CuInSe2 [No. 156] was studied in revPBE0 (remark: doubtful: the run may have ended in a false, metastable or unconverged electronic or spin state), where its calculated E_gap equals 0.34 eV. As measured, CuInSe2 (chalcopyrite, I-42d) has a band gap of 1.02 eV (300 K).
ordered RhCd0.5Hg1.5 [No. 65] (+3% uniaxial strain along [010]) was studied in vdW-DF-cx, where its calculated E_gap equals 0.00 eV.
Within hybrid DFT (HSE06), B3P2Sb [No. 156] (-1% biaxial strain in the (0001) plane) is found to have a calculated E_gap of 0.72 eV.
Within r2SCAN+D3(BJ), As2O3 [No. 159] (at 2.5 GPa) is found to have a calculated E_gap of 3.09 eV. In the lab, As2O3 (phase not stated) at ambient pressure shows a band gap of 4.0 eV.
Within hybrid DFT (HSE06), ZrAgZnIn [No. 99] is found to have a calculated E_gap of 0.00 eV.
In4Al3P6Sb [No. 8] (+4.5% shear strain between [001] and [010]) was studied in evGW@r2SCAN, where its calculated E_gap equals 1.89 eV.
Within hybrid DFT (HSE06), VPd3 [Pm-3m] (+0.75% uniaxial strain along [111]) (remark: not the ground state) is found to have a calculated E_gap of 0.00 eV.
Within DFT (LDA), Ba2Ag5LaSe5S [No. 8] is found to have a calculated E_gap of 1.02 eV.
Ba4SnSiO8 [No. 6] was studied in hybrid DFT (HSE06), where its calculated E_gap equals 4.86 eV.
Within hybrid DFT (HSE06), HfNi2Si2 [I4/mmm] is found to have a calculated E_gap of 0.00 eV.
BeZn4SSe4 [No. 160] was studied in B3PW91, where its calculated E_gap equals 3.09 eV.
wolframite InTaO4 [P2/c] (+4.5% shear strain between [100] and [010]) was studied in DD-r2SCANH, where its calculated E_gap equals 6.21 eV.
Within GW (G0W0@HSE06), In2Ga2Al2SbAs5 [P1] is found to have a calculated E_gap of 1.39 eV.
K2HfH6 [No. 189] (+1% biaxial strain in the (0001) plane) was studied in hybrid DFT (HSE06), where its calculated E_gap equals 4.92 eV.
Within PBEsol+D3(BJ), InAl3P3As [Pmm2] is found to have a calculated E_gap of 1.29 eV.
Within DFT (r2SCAN), Al2RuGa3 [No. 166] is found to have a calculated E_gap of 0.00 eV.
Within r2SCAN-L, Mg3SnS4 [No. 123] (+1.8% shear strain between [100] and [001]) is found to have a calculated E_gap of 0.00 eV.
Within r2SCANh, Sr2MnZnO2S2 [No. 8] is found to have a calculated E_gap of 3.06 eV.
orthorhombic tridymite (SiO2) [C2221] was studied in mBJ, where its calculated E_gap equals 9.06 eV. When SiO2 (phase not stated) is measured, the band gap is 9.0 eV (300 K).
AgInTe2 [No. 115] was studied in evGW@r2SCAN, where its calculated E_gap equals 0.52 eV. In the lab, AgInTe2 (I-42d) shows a band gap of 1.03 eV.
Sc2AlN3 [I4/mmm] (+0.75% uniaxial strain along [001]) was studied in DFT (LDA), where its calculated E_gap equals 0.18 eV.
VCo3Al2 [P4/mmm] (on the lattice of VCo3Ga2) was studied in HSEsol, where its calculated E_gap equals 0.00 eV.
Within TASK, ordered Hf1.5Ti0.5Rh [No. 99] is found to have a calculated E_gap of 0.00 eV.
Within DFT (PBEsol), Nb2Mo [No. 139] is found to have a calculated E_gap of 0.00 eV.
Within hybrid DFT (HSE06), TaW2MoAs4 [No. 25] is found to have a calculated E_gap of 0.00 eV.
Within DD-RSH-CAM, α-PbO2-type GeO2 is found to have a calculated E_gap of 5.56 eV. In experiments on GeO2 (rutile, P42/mnm), the band gap is 4.68 eV (10 K, optical absorption).
1T-HfSe2 [No. 164] (-0.8% uniaxial strain along [11-20]) was studied in HLE17, where its calculated E_gap equals 0.79 eV. In the lab, unstrained HfSe2 (P-3m1) shows a band gap of 1.13 eV.
HCoO2 [No. 4] was studied in r2SCAN+rVV10, where its calculated E_gap equals 0.99 eV.
AgSn2Te3 [No. 71] (+3% uniaxial strain along [010]) was studied in hybrid DFT (HSE06), where its calculated E_gap equals 0.00 eV.
Zr2SiGeO8 [No. 119] was studied in hybrid DFT (HSE06), where its calculated E_gap equals 6.47 eV.
GaBP2 [No. 156] (-1.5% biaxial strain in the (0001) plane) was studied in hybrid DFT (HSE06), where its calculated E_gap equals 0.70 eV.
Within r2SCAN+rVV10, BaAl2PtSi [I4mm] (on the lattice of BaMg2PtSi) is found to have a calculated E_gap of 0.00 eV.